Simulation summary

With DFT-PBEsol, we obtain for hexagonal delafossite ScCuO2 (applied [0001]–[11-20] shear of +1.12%) a lowest zone-center optical phonon frequency (negative if imaginary) of 50.96 1/cm.
With HSE03, we obtain for NiAs-type SnCu (-2.4% (10-10) biaxial strain) a lowest zone-center optical phonon frequency (negative if imaginary) of 110.1 1/cm.
Calculations on rhombohedral KIrS2 (space group R-3m, no. 166) with DFT-PBEsol yield an average electron effective mass of 0.38 m_0.
Calculations on BaNi2P2 (space group I4/mmm) (+1.2% biaxial strain in the (001) plane) with PBEsol+DMFT yield a largest local d moment surviving at long times in the paramagnet of 0.056 μ_B, a largest instantaneous d-shell magnetic moment of 1.007 μ_B and a quasiparticle mass enhancement of 1.183.
With DFT-HSE06, we obtain for rhombohedral CdSiF6 (space group R-3, no. 148) an atomic volume of 13 A^3/atom.
Calculations on Zn3CdO4 (space group P-43m) with DFT-r2SCAN yield a calculated band gap of 0.7 eV. Measurements on Zn3CdO4 (alloy, P63mc) find a band gap of 2.46 eV (film, near-band-edge luminescence).
With AM05+SOC, we obtain for rhombohedral LaCo2Al (space group R-3m, no. 166) a density of states within about 0.2 eV of the Fermi energy of 1.347 states/eV per atom, a max. atomic spin moment ms of 0.847 μ_B and a maximum on-site orbital magnetic moment (absolute value) of 0.044 μ_B.
With DFT-PBEsol, we obtain for trigonal In5GaAs3P3 (space group P3m1, no. 156) an arithmetic mean of the Voigt and Reuss shear moduli of 29.97 GPa, a Hill-averaged Young's modulus of 77.39 GPa, a C11 of 107.0 GPa, a C12 of 42.67 GPa, a C13 of 35.08 GPa and a C33 of 115.8 GPa.